r2SCAN meta-GGA run on C₃Cr₂Mo₂ (C2/m, no. 12), -1.5% uniaxial strain along [010] finished: a-axis length = 10.14 Å, lattice parameter b = 2.978 Å, c = 5.091 Å, density ρ = 7.498 g/cm³, mean NN distance = 1.993 Å, shortest center-to-vertex distance in the C coordination polyhedron = 1.942 Å
r2SCAN meta-GGA run on B₂GaNSb₂ (P3m1, no. 156) finished: a-axis length = 3.573 Å, c = 8.809 Å, density ρ = 5.950 g/cm³, mean NN distance = 1.989 Å
r2SCAN meta-GGA run on ZrTiPd2Cu2Al2 (P-4m2) finished: a-axis length = 4.370 Å, c = 6.301 Å, density ρ = 7.355 g/cm³, mean NN distance = 2.660 Å, shortest center-to-vertex distance in the Al coordination polyhedron = 2.626 Å, longest Al–neighbour distance in the first coordination sphere = 3.150 Å
HSE06 hybrid DFT run on Ag2Al2S3Te (C2) finished: a-axis length = 12.07 Å, lattice parameter b = 5.819 Å, c = 6.028 Å, density ρ = 4.363 g/cm³, mean NN distance = 2.382 Å, conventional unit-cell parameter β = 117.5 °
r2SCAN meta-GGA run on AuNiSn₈ (C222, no. 21) finished: a-axis length = 6.444 Å, lattice parameter b = 11.56 Å, c = 6.474 Å, density ρ = 8.301 g/cm³, mean NN distance = 2.728 Å, shortest center-to-vertex distance in the Sn coordination polyhedron = 2.698 Å
r2SCAN meta-GGA run on LaZn2GaAl (Imm2) finished: a-axis length = 4.244 Å, lattice parameter b = 4.260 Å, c = 10.85 Å, density ρ = 6.206 g/cm³, mean NN distance = 2.667 Å, shortest center-to-vertex distance in the Ga coordination polyhedron = 2.493 Å
r2SCAN meta-GGA run on BaBiCaO₆Sn (F-43m, no. 216), at 6 GPa finished: a-axis length = 8.323 Å, density ρ = 6.926 g/cm³, mean NN distance = 2.217 Å, shortest center-to-vertex distance in the Ba coordination polyhedron = 2.943 Å, longest Ba–neighbour distance in the first coordination sphere = 2.943 Å, (V − V0)/V0 = -3.847 %
r2SCAN+D3(BJ) run on O₃Se (P-42₁c, no. 114) finished: a-axis length = 9.599 Å, c = 5.074 Å, density ρ = 3.607 g/cm³, mean NN distance = 1.642 Å [experiment: a = 9.636, c = 5.28 Å (diffraction), density = 3.44 g/cm³ (tetragonal, 298 K)]
r2SCAN meta-GGA run on HfIn₆Zr (P4/nmm, no. 129) finished: a-axis length = 4.315 Å, c = 19.05 Å, density ρ = 8.976 g/cm³, mean NN distance = 3.051 Å
r2SCAN meta-GGA run on GePb₆Sn (Pmm2, no. 25), at 0.5 GPa finished: a-axis length = 4.718 Å, lattice parameter b = 4.737 Å, c = 13.60 Å, density ρ = 7.839 g/cm³, mean NN distance = 2.879 Å, shortest center-to-vertex distance in the Pb coordination polyhedron = 2.792 Å
DFT (PBEsol) run on HgMg₂SSe₂ (Cmc2₁, no. 36) finished: a-axis length = 12.54 Å, lattice parameter b = 7.242 Å, c = 6.823 Å, density ρ = 4.710 g/cm³, mean NN distance = 2.501 Å
rev-vdW-DF2 run on Cd₂O₆Sn₃Zn (P4mm, no. 99), at 2 GPa finished: a-axis length = 3.985 Å, c = 12.14 Å, density ρ = 6.392 g/cm³, mean NN distance = 2.183 Å, shortest center-to-vertex distance in the Sn coordination polyhedron = 2.228 Å, longest Sn–neighbour distance in the first coordination sphere = 2.337 Å